Computed values

Formula	Symmetry	Method	Remark	Average volume per atom [Å³ per atom]	lab value
NbPtS2TeSe	P1	rev-vdW-DF2	doubtful: it relaxed to a cell whose proportions differ from the given one's by over 8%	21.6	-
HoAuPb	F-43m	PBEsol	-	26.0	volume = 25.27 Å³/atom (diffraction)
hafnia	P4/nbm	r2SCAN	-	11.0	HfO2 (P21/c): volume = 11.53 Å³/atom (diffraction)
CaY$_{2}$O$_{4}$	Cmcm	LDA	-	13.5	-
CoPdPt$_{2}$Se$_{6}$	R$\bar{3}$	r2SCAN	-	20.4	-
Ba$_{2}$Ca$_{2}$SbBiS	I4mm	LDA	-	33.6	-
Mg4NiO5	C2/m	SevenNet-l3i5+D3(BJ) (machine-learned potential)	-	9.2	-
Na3Ca2BiO6	Fddd	PBEsol	-	13.4	volume = 13.41 Å³/atom (294 K, diffraction)
Y$_{2}$PTe	P6$_{3}$/mmc	r2SCAN	-	26.0	-
MgLa3Al2	P-3m1	PBEsol	-	27.3	-
AlInB4N2Sb4	Cm	r2SCAN	-	16.7	-
TiHf$_{2}$S$_{6}$	P$\bar{3}$1m	r2SCAN+rVV10	-	21.3	-
Ge$_{5}$S$_{2}$Se$_{2}$Te	Cm	PBEsol	-	21.9	-
EuNiGe$_{3}$	I4mm	SevenNet-l3i5 (machine-learned potential)	-	18.9	-
BaMgO$_{2}$	P4/nmm	rigid-ion Morse (force field)	-	15.2	-
copper gallium disulfide	Fdd2	MACE-MPA-0 (machine-learned potential)	-	19.2	CuGaS2 (I-42d): volume = 18.72 Å³/atom (diffraction)
silver nickelate	C2/m	PBEsol	-	11.2	AgNiO2 (R-3m): volume = 11.45 Å³/atom (diffraction)
HfNb$_{5}$Pd$_{4}$Al$_{6}$	Amm2	r2SCAN	-	17.0	-
HfMnIrRh	F$\bar{4}$3m	MACE-MPA-0 (machine-learned potential)	-	15.8	-
Zn$_{3}$CdSSe$_{2}$Te	Pm	PBEsol	-	24.2	-
CoPt$_{5}$Cu$_{4}$	P4/mmm	r2SCAN	-	13.5	-
Cd$_{3}$Pb$_{2}$Sn$_{3}$S$_{8}$	Pmm2	PET-OMat-S (machine-learned potential)	-	24.5	-
VMoNi$_{8}$	P4/m	MACE-MPA-0 (machine-learned potential)	-	11.5	-
Cr$_{3}$B$_{4}$	Immm	MACE-MPA-0 (machine-learned potential)	-	7.9	volume = 8.20 Å³/atom (diffraction)
BaSrScBiO$_{6}$	R3	r2SCAN	-	14.3	-
GeSnC$_{3}$	Imm2	PBEsol	doubtful: it relaxed to a cell whose proportions differ from the given one's by over 8%	12.0	-
CsRbHg$_{2}$	P$\bar{1}$	HSE06	-	49.5	-
Ti4TaAl5	P2/m	PBEsol	-	15.9	-
BaPb$_{3}$Se$_{4}$	P4/mmm	PBEsol	-	30.2	-
CaMgZn$_{2}$Se$_{4}$	Amm2	HSE06	-	28.1	-
KLi$_{2}$F$_{3}$	I4/mmm	r2SCAN+D3(BJ)	-	11.1	-
Ti$_{3}$MoS$_{4}$Se$_{2}$Te$_{2}$	Cm	r2SCAN+D3(BJ)	-	21.8	-